DFT results

MACE-MPA-0 (machine-learned potential) predicts that orthorhombic Ir₅Ni (Amm2) (under an applied pressure of 8 GPa) has a volume of 14 Å³/atom.
Measurements on unstrained ZrSi2 (Cmcm) find a volume of 16.71 Å³/atom (diffraction). TPSS predicts that ZrSi2 (Cmcm) (+2.25% uniaxial strain along [100]) has a volume of 17 Å³/atom.
GGA-PBEsol gives Ge2Bi2Te5 (Cm) a volume of 31 Å³/atom.
HSE gives rhombohedral Y₃O₂ (R3̄m) a volume of 18 Å³/atom.